Computed values

Q: What does r2SCAN give for Co3RuBe4 (space group Fmm2)?
A: The formation energy is -0.17 eV per atom.

Task: estimate the HSE06 result for Hf4 Nb2 O13 (space group Ima2).
Answer: volume 10.6 Å³ per atom

Q: What does r2SCAN+rVV10 give for Cs2BaCl4 (space group I-42d)?
A: The density is 3.86 g/cm³, the energy above competing phases is 31 meV/atom and the cohesive energy is 3.90 eV/atom.
In the lab, Cs2BaCl4 (I-43d) shows a density of 3.75 g/cm³ (Eu-doped).

Task: estimate the r2SCAN result for AgTiO$_{2}$F perovskite.
Answer: volume 11.5 Å³ per atom

Q: What does r2SCAN give for C4 Sc2 Ta1 V1 (space group P6$_{3}$/mmc)?
A: The volume is 11.2 Å³ per atom.

Q: What does PBE give for Ce1 Os1 Si2 (space group Immm)?
A: The magnetic moment is 0.05 μB per atom.

Task: estimate the a study of an altermagnet's splitting in HSE06 (with r2SCAN+rVV10's k-mesh correction) result for Co2 Cs2 Se4 Zn1 (space group P4$_{2}$/nnm) (remark: from a coarse k-mesh).
Answer: mean altermagnetic splitting in HSE06 0.075 eV

Q: What does RPBE give for half-Heusler ThNiSn (compare: elements)?
A: The volume in RPBE is 24.33 Å³ per atom and the formation energy in RPBE is -0.672 eV per atom.
In experiments on it, the volume is 23.35 Å³/atom (diffraction).

Q: What does a Pourbaix diagram (r2SCAN, with tabulated energies of ions and oxides) give for Cu1 O1 P1 Th1 (space group P4/nmm) (pH: 7)?
A: The driving force to decompose in water at pH 7 and 1.23 V is 3.43 eV per atom, the share of its atoms other than O and H that dissolve or leave as gas at pH 7 and 1.23 V is 33 % and the volume of the solids with oxygen that it turns into at pH 7 and 1.23 V, over its own is 1.0.

Task: estimate the r2SCAN result for Dy2 S2 Te1 (space group P$\bar{3}$m1) (remark: 4f moments left out).
Answer: magnetic moment 0.00 μB per atom

Q: What does HSE06 give for Ruddlesden–Popper Rb$_{2}$La$_{2}$Ti$_{3}$O$_{10}$?
A: The theoretical least direct gap is 3.72 eV.

Task: estimate the HSE06 result for Br2 I2 Th1 (space group P4bm).
Answer: theoretical least direct gap 2.72 eV

Task: estimate the r2SCAN+rVV10 result for AuSiAs (space group Cc).
Answer: density 8.21 g/cm³, cohesive energy 3.84 eV/atom and states at Fermi level 0.088 per eV per atom

Task: estimate the r2SCAN result for Pb1 S2 Ta1 (space group P6$_{3}$/mmc).
Answer: theoretical band gap 0.00 eV
As measured, it has a band gap of 0 eV (a metal, no gap).

Q: What does r2SCAN+U give for Li2CoFe3O6 (space group C2/m)?
A: The volume is 9.4 Å³ per atom.

Q: What does r2SCAN+rVV10 give for Br6 K3 Lu1 (space group C2/c)?
A: The formation energy is -2.03 eV per atom.

Q: What does r2SCAN+rVV10 give for Al2 Ba1 Se4 (space group Ama2)?
A: The volume is 28.6 Å³ per atom.

Task: estimate the r2SCAN result for Ca1 Cd2 Mg3 P4 (space group P$\bar{3}$m1).
Answer: formation energy -0.76 eV per atom

Q: What does r2SCAN+D4 give for Pt3 V2 (space group I4/mmm)?
A: The density is 16.12 g/cm³, the energy above competing phases is 35 meV/atom and the states at Fermi level is 0.62 per eV per atom.

Task: estimate the r2SCAN result for Mo1 Zn7 (space group Fm$\bar{3}$m) (spin polarisation off).
Answer: volume 14.3 Å³ per atom

Q: What does r2SCAN give for Al(N3)3 (space group R-3)?
A: The magnetic moment is 0.00 μB per atom.

Task: estimate the vdW-DF3-opt2 result for Au1 O3 Rb3 Sn2 (space group P$\bar{3}$m1).
Answer: volume 26.0 Å³ per atom

Q: What does r2SCAN+rVV10 give for Br1 Cs5 I4 (space group P4/mmm)?
A: The volume is 45.0 Å³ per atom.

Q: What does r2SCAN give for Ba1 Ca4 Li12 (space group P$\bar{6}$m2)?
A: The magnetic moment is 0.00 μB per atom.

Task: estimate the PBE result for BaLaFe7 (space group R-3m).
Answer: largest atomic moment 2.58 μB, magnetisation 1.24 T, size of the spin polarisation at Fermi level 62 % and lead of parallel spins over the best other order 48 meV per magnetic atom

Q: What does PBE give for BiOF (space group R-3m)?
A: The density is 8.20 g/cm³, the energy above competing phases is 62 meV/atom and the cohesive energy is 4.01 eV/atom.
When BiOF (zavaritskite, P4/nmm) is measured, the density is 9 g/cm³ (measured specific gravity).

Task: estimate the r2SCAN result for Bi1 Gd1 Pd6 (space group Fm$\bar{3}$m).
Answer: theoretical band gap 0.00 eV

Task: estimate the r2SCAN result for Ca2CuZn2P3 (space group P63/mmc).
Answer: density 4.07 g/cm³, energy above competing phases -1 meV/atom and cohesive energy 3.55 eV/atom

Task: estimate the r2SCAN+rVV10 result for K2 Ni3 Se4 Zn1 (space group C2).
Answer: theoretical least direct gap 0.42 eV

Q: What does PBEsol give for P3 Pa3 Pt2 Ru1 (space group P$\bar{6}$m2)?
A: The magnetic moment is 0.00 μB per atom.

Q: What does G0W0 with the Bethe-Salpeter equation (from r2SCAN) give for SrCaTiO4 (space group Ama2)?
A: The energy of the lowest direct exciton by G0W0 and the Bethe-Salpeter equation is 5.55 eV and the theoretical binding energy of the exciton that the optical gap counts is 1.11 eV.

Task: estimate the r2SCAN result for Fe3 O11 S2 Tl2 (space group P321).
Answer: largest atomic moment 3.59 μB, magnetisation 0.16 T, size of the spin polarisation at Fermi level 96 % and lead of parallel spins over the best other order -175.1 meV per magnetic atom